At the r²SCAN level, SeO2 in P4_2/mbc, no. 135 shows an atomic volume of 15.2 Å^3/atom. Experimentally, SeO2 (P42/mbc) has a volume of 14.65 Å³/atom (173 K, diffraction). According to r²SCAN, KN3 in C2/m, no. 12 has a volumetric mass density of 2.02 g cm⁻³, an energy relative to competing phases of 23 meV atom⁻¹ and a cohesive energy E_c of 3.97 eV/atom. As measured, KN3 (I4/mcm) has a density of 2.04 g/cm³ (293 K).